Simulation summary

HSE06 hybrid DFT predicts that MoTi2TaP4 in Pmm2, no. 25 has a magnetic moment of 0.13 μB/atom.
r2SCAN+rVV10 gives CoRhFeSi in F-43m, no. 216 (-2% uniaxial strain along [001]) a magnetic moment of 1.39 μB/atom.
r2SCAN meta-GGA predicts that antiperovskite Mn4N in Pm-3m, no. 221 (at 12 GPa) has a magnetic moment of 2.50 μB/atom. As measured, Mn4N (Pm-3m) at ambient pressure has a saturation moment per atom of 0.24 μB.
revTPSS predicts that FeCo2AlC in P4/mmm (-1% biaxial strain in the (100) plane) has a magnetic moment of 0.27 μB/atom.
GGA-PBEsol gives SnCoSi in F-43m, no. 216 (on the lattice of CoAlSi) a magnetic moment of 0.00 μB/atom.
r2SCAN+rVV10 gives Co3Ni2Pt in P4/mmm, no. 123 (on the lattice of PtNi2Al3) a magnetic moment of 1.32 μB/atom.
r2SCAN meta-GGA predicts that La2FeAlO6 in I4/m (+1.5% biaxial strain in the (001) plane) (remark: not the ground state; doubtful: two programs disagree under PBEsol) has a magnetic moment of 0.50 μB/atom.
LDA+U gives VHfF6 in Fm-3m, no. 225 (on the lattice of HfNbF6) a magnetic moment of 0.38 μB/atom.
HSE06 hybrid DFT predicts that FeNiS2 in P-4m2, no. 115 has a magnetic moment of 0.25 μB/atom.
TASK gives MnVCo6Al4 in I4/mmm (remark: doubtful) a magnetic moment of 0.55 μB/atom.
r2SCAN+rVV10 gives MnCuZn6 in P4/mmm (-1% biaxial strain in the (001) plane) a magnetic moment of 0.43 μB/atom.
DFT-LDA predicts that PtVHfS6 in P3m1, no. 156 has a magnetic moment of 0.12 μB/atom.
rev-vdW-DF2 gives In2MnCdF6 in Fm-3m (remark: not the ground state) a magnetic moment of 0.50 μB/atom.
HSE06 hybrid DFT gives CoNi in Pm-3m, no. 221 a magnetic moment of 1.40 μB/atom. As measured, CoNi (alloy, Fm-3m) has a saturation moment per atom of 1.235 μB (magnetic induction).
GGA-PBEsol predicts that V2Na2Br5Cl in Amm2, no. 38 (remark: not the ground state; doubtful: two programs disagree under PBEsol) has a magnetic moment of 0.60 μB/atom.
HSE06+D3(BJ) predicts that VZrBr6 in P-31m, no. 162 (at 1.5 GPa) has a magnetic moment of 0.00 μB/atom.
DFT-LDA predicts that NiPtCo2Ru2 in P4/mmm, no. 123 has a magnetic moment of 0.57 μB/atom.
GGA-PBEsol predicts that IrCo2 in P-6m2, no. 187 (remark: not the ground state) has a magnetic moment of 1.06 μB/atom.
HSE06 hybrid DFT predicts that SnMn2S4 in Cmmm, no. 65 has a magnetic moment of 0.00 μB/atom.
vdW-DF2 gives orthorhombic CuGeO3 (remark: not the ground state) a magnetic moment of 0.02 μB/atom.
r2SCAN+rVV10 gives L21 SnCo2Mn (+3% uniaxial strain along [110], other dimensions held) a magnetic moment of 1.32 μB/atom. Measurements on unstrained SnCo2Mn (Fm-3m) find a saturation moment per atom of 1.27 μB (saturation magnetisation).
MS1 gives L12 VNi3 in Pm-3m a magnetic moment of 0.27 μB/atom.
GGA-PBEsol gives AgCuAsO4 in I-4 (+4.5% shear strain between [100] and [001]) a magnetic moment of 0.13 μB/atom.
r2SCAN meta-GGA predicts that Rh4Cr in I4/m, no. 87 (+0.5% uniaxial strain along [100]) has a magnetic moment of 0.34 μB/atom.